TiRuFeGe (No. 216), ε = +3% along [001], all other strain components zero
functional: revTPSS
remark: doubtful: the gap is so narrow that the bands may be crossed or inverted
theoretical band gap: 0.14 eV

ordered FrK3Te1.5Se0.5 (No. 42), with the lattice vectors of Fr2Rb6Te3Se
functional: MN15-L
theoretical band gap: 1.03 eV

ordered Mg0.75Zn0.25Se (No. 166), under 7.5 GPa
functional: HSE
theoretical band gap: 1.85 eV

CuAu-ordered CuAlSe2
functional: r2SCAN+D3(BJ)-ATM
theoretical band gap: 1.59 eV
experiment: CuAlSe2 (phase not stated): band gap = 2.72 eV (78 K, direct, A transition, absorption)

CuAuIn4 (No. 123)
functional: HSEsol
theoretical band gap: 0.00 eV

Sc2InN3 (P-3m1), +1% uniaxial strain along [0001], other dimensions held
functional: evGW0@PBEsol
theoretical band gap: 2.23 eV

CaYLiS3 (No. 12)
functional: DD-r2SCANH+SOC
theoretical band gap: 3.04 eV

La2Ti2GeO9 (No. 12)
functional: GGA-PBEsol
theoretical band gap: 2.72 eV

Zn8S7Se (P3m1)
functional: HSE
theoretical band gap: 2.80 eV

Al3BAs4 (Pmm2)
functional: HSE
theoretical band gap: 1.49 eV

AgSeF6 (No. 225)
functional: GGA-PBEsol
theoretical band gap: 0.00 eV

Ga2Al3PBi4 (No. 160)
functional: HISS
theoretical band gap: 0.00 eV

HfO2 (No. 29), -1% [010] uniaxial strain
functional: DD-RSH-CAM
theoretical band gap: 7.06 eV
experiment: HfO2 (phase not stated): band gap = 5.6 eV (approximate, gate dielectric)

ScIn2AlN4 (Cmmm), -1% uniaxial strain along [001]
functional: HSE
theoretical band gap: 2.21 eV

RbLiCdTe2 (I-4m2)
functional: HSE
theoretical band gap: 2.24 eV

ordered Mg0.25Zn0.75Se (No. 160)
functional: CAM-B3LYP
theoretical band gap: 5.04 eV

La3P2O (Immm)
functional: GGA-PBEsol
theoretical band gap: 0.00 eV

CdZn2S3 (No. 119), under biaxial strain of +2.25% in the (001) plane, other dimensions fixed
functional: PBE0
theoretical band gap: 3.29 eV

LiTaF6 (No. 225), with the lattice vectors of LiVF6
functional: PBE0
theoretical band gap: 9.19 eV

BAl4As4Sb (No. 119), [100]–[001] shear strain: +4.5%
functional: vdW-DF2
theoretical band gap: 0.31 eV

Hf2RhCu (No. 123)
functional: HSE
theoretical band gap: 0.00 eV

TlIn2H3F6 (No. 12)
functional: LDA
theoretical band gap: 2.29 eV

PdAuSn (No. 107)
functional: HISS
theoretical band gap: 0.00 eV

TaNbCSe2 (No. 12)
functional: HISS
theoretical band gap: 0.00 eV

ordered Ba0.5Ca0.5MoO4 (No. 82)
functional: GW (G0W0 from HSE06)
theoretical band gap: 6.23 eV

CsK3Au2Bi2 (Pm)
functional: HSE
theoretical band gap: 1.13 eV

ordered In0.75Ga0.25P0.5Sb0.5 (No. 5), (100) biaxial strain, ε = +2%
functional: HSE
theoretical band gap: 0.61 eV

two-layer pseudowollastonite (CaSiO3), -1.2% [001] uniaxial strain
functional: M06-SX
theoretical band gap: 6.81 eV

Mn2CoZn (No. 99), under 2.5 GPa
functional: r²SCAN
theoretical band gap: 0.00 eV

BaGa3Cd (No. 107)
functional: HISS
theoretical band gap: 0.00 eV

wurtzite BP, +0.8% [0001] uniaxial strain
functional: HSE
theoretical band gap: 1.79 eV
experiment: unstrained BP (adamantine, F-43m): band gap = 2.0 eV (300 K)

NiO (No. 166), -1% [1-100] uniaxial strain
functional: HSE
remark: doubtful: the k-points may have missed a band edge, or a crossing of bands
theoretical band gap: 4.58 eV
experiment: unstrained NiO (R-3m): band gap = 4.0 eV (powder, O K-edge x-ray emission and absorption)